We ran PBEsol on ordered Cd<sub>0.5</sub>Zn<sub>0.5</sub>O [P3m1] (-0.5% (0001) biaxial strain) and found that its E<sub>strain</sub> is 0.366 meV atom⁻¹ and its mean biaxial stress (tension positive) is -0.683 GPa.
We ran PBEsol on WC-type molybdenum monophosphide (+3.6% [11-20] uniaxial strain) and found that its density of states within about 0.2 eV of the Fermi energy is 0.430 states/eV per atom, its average band velocity magnitude at E<sub>F</sub> is 5.762 10⁵ m/s, its E<sub>strain</sub> is 15.35 meV atom⁻¹ and its longitudinal stress in uniaxial tension (+) or compression (−) is 9.123 GPa.
We ran LDA (VWN) on ordered Hf<sub>0.5</sub>Zr<sub>0.5</sub>O<sub>2</sub> [Cmmm] (remark: doubtful: it includes the strain energy of another functional's geometry) and found that its energy difference ΔE with respect to the Pmmn phase is 59.73 meV atom⁻¹.
We ran PBE on Cd1 Mn1 S1 Se1 [Cm] and found that its magnetic moment is 1.25 μB/atom.
We ran PBEsol on 4H-barium manganese trioxide (+3% (11-20) biaxial strain) (remark: not the ground state) and found that its lattice constant a is 5.719 Å, its lattice parameter c is 9.459 Å, its crystallographic density D<sub>x</sub> is 6.103 g/cm^3, its mean nearest-neighbour (NN) spacing is 2.095 Å, its shortest center-to-vertex distance in the Mn coordination polyhedron is 1.911 Å and its longest Mn bond length in the first coordination shell is 1.983 Å. Experimentally, unstrained BaMnO3 (4H hexagonal, P63/mmc) has a = 5.683, c = 9.356 Å (powder, X-ray diffraction). Experimentally, unstrained BaMnO3 (β, hexagonal, P63/mmc) has a density of 6.07 g/cm³ (pycnometry).
When ordered WSe<sub>1.5</sub>Te<sub>0.5</sub> [Imm2] (-1.2% (010) biaxial strain) is calculated with PET-OMat-S+D3(BJ) (machine-learned potential), the cell volume per atom is 20.9 Å^3/atom.
When Cd1 Mg1 S4 Zn2 [P3m1] (+1.5% [0001] uniaxial strain) is calculated with PBEsol, the lowest Γ-point phonon frequency excluding acoustic modes (imaginary reported as negative) is 42.66 1/cm and the mean high-frequency relative permittivity is 5.636.
We ran GFN1-xTB (tight binding) on altaite (lead monotelluride) (-2% [001] uniaxial strain) and found that its E<sub>strain</sub> is 12.94 meV atom⁻¹ and its longitudinal stress in uniaxial tension (+) or compression (−) is -7.146 GPa.
We ran PBE+SOC on a sheet of MoReS4 (+2% biaxial strain in its plane) and found that its density of states within about 0.2 eV of the Fermi energy is 0.577 states/eV per atom.
We ran PBE+D3(BJ) on Ta3RuS7Se [P3m1] and found that its enthalpy of formation is -0.92 eV/atom.
We ran PBEsol on O6 Pb2 Sn1 Ti1 [P4/mmm] (under 2 GPa pressure) and found that its cell volume per atom is 12.7 Å^3/atom.
When C1 Ge3 [P-3m1] is calculated with GFN1-xTB (tight binding) (remark: without LO-TO splitting), the highest-frequency Γ mode without LO–TO splitting is 536 1/cm.
We ran GFN1-xTB (tight binding) on Ga2Al2PAs3 [Cm] (-1% uniaxial strain along [100]) and found that its E<sub>strain</sub> is 0.690 meV atom⁻¹ and its longitudinal stress in uniaxial tension (+) or compression (−) is -0.993 GPa.
When KLaAl2As2 [Pm] is calculated with PBE+D4, the enthalpy of formation is -0.40 eV/atom.
We ran PBE on 2H-aluminium nitride (-1.5% (0001) biaxial strain) and found that its lattice constant a is 3.082 Å, its lattice parameter c is 5.056 Å, its crystallographic density D<sub>x</sub> is 3.273 g/cm^3, its mean nearest-neighbour (NN) spacing is 1.884 Å, its shortest center-to-vertex distance in the N coordination polyhedron is 1.884 Å and its longest N bond length in the first coordination shell is 1.909 Å. In the lab, unstrained AlN (2H, P63mc) shows a = 3.11, c = 4.98 Å. In the lab, unstrained AlN (hexagonal, P63mc) shows a density of 3.26 g/cm³ (theoretical).
When As2 Mn3 P2 W1 [Pm] (+1.2% (001) biaxial strain) is calculated with r2SCAN, the magnetic moment is 0.87 μB/atom.
When As1 Ga4 In1 Sb4 [R3m] is calculated with PBE, the lattice constant a is 4.392 Å, the lattice parameter c is 53.91 Å, the crystallographic density D<sub>x</sub> is 5.287 g/cm^3, the mean nearest-neighbour (NN) spacing is 2.654 Å, the shortest center-to-vertex distance in the Ga coordination polyhedron is 2.498 Å and the longest Ga bond length in the first coordination shell is 2.694 Å.
We ran PBEsol on zinc-blende ZnO ([001]–[110] shear strain: +5.4%) and found that its orientationally averaged effective hole mass (harmonic average) is 0.353 m0, its E<sub>strain</sub> is 6.885 meV atom⁻¹ and its tangential stress is 3.469 GPa. In experiments on unstrained ZnO (wurtzite, P63mc), the hole mass is 0.59 m_e.
We ran Stillinger-Weber (force field) on ordered Cd<sub>0.25</sub>Hg<sub>0.75</sub>Te [P-43m] and found that its longitudinal wave velocity of the polycrystalline aggregate is 2.901 km/s, its aggregate shear-wave velocity V<sub>S</sub> is 1.445 km/s and its Θ<sub>D</sub> (elastic) is 149.3 K.
We ran MACE-MPA-0 (machine-learned potential) on ordered Cs<sub>0.5</sub>Rb<sub>0.5</sub>Cl [P-3m1] (remark: without LO-TO splitting) and found that its highest-frequency Γ mode without LO–TO splitting is 142 1/cm.
We ran PBE on ordered TaAs<sub>0.5</sub>P<sub>0.5</sub> [Imm2] (-2.25% (001) biaxial strain) and found that its density of states within about 0.2 eV of the Fermi energy is 0.138 states/eV per atom, its E<sub>strain</sub> is 19.42 meV atom⁻¹ and its mean biaxial stress (tension positive) is -8.278 GPa.
When Ga2 V1 [P6<sub>4</sub>22] is calculated with PBE, the enthalpy of formation is -0.03 eV/atom.
We ran PET-OMat-S (machine-learned potential) on PtIr3GeSi3 [Pm] (remark: without LO-TO splitting) and found that its highest-frequency Γ mode without LO–TO splitting is 412 1/cm.
We ran SevenNet-l3i5 (machine-learned potential) on Ge1 Si1 Ti1 Zr1 [Pm] (-1.6% [010] uniaxial strain) and found that its E<sub>strain</sub> is 1.569 meV atom⁻¹ and its longitudinal stress in uniaxial tension (+) or compression (−) is -1.831 GPa.
We ran PBEsol on C2 Pb1 Si1 [P3m1] and found that its cell volume per atom is 14.0 Å^3/atom.
When Ag1 Cu2 In2 Ni1 [P-6m2] is calculated with rSCAN, the density of states within about 0.2 eV of the Fermi energy is 0.311 states/eV per atom.
We ran PBE on Au2In6Bi [P-3m1] (remark: doubtful: it includes the strain energy of another functional's geometry) and found that its enthalpy of formation is -0.11 eV/atom.
We ran PBE on Bi1 Ge1 Pd6 [R-3m] (-1.5% (0001) biaxial strain) and found that its density of states within about 0.2 eV of the Fermi energy is 0.582 states/eV per atom, its E<sub>strain</sub> is 4.677 meV atom⁻¹ and its mean biaxial stress (tension positive) is -2.991 GPa.
When ZrTaTi2Si4 [Pmmm] is calculated with PBEsol, the enthalpy of formation is -0.53 eV/atom.
When Bi1 Fe2 La1 O6 [R32] is calculated with PBEsol, the magnetic moment is 0.58 μB/atom.
We ran PBE on B2 In3 P1 Sb4 [R3m] and found that its cell volume per atom is 26.8 Å^3/atom.
When Au3 La1 [P4/mmm] is calculated with PBE, the enthalpy of formation is -0.51 eV/atom.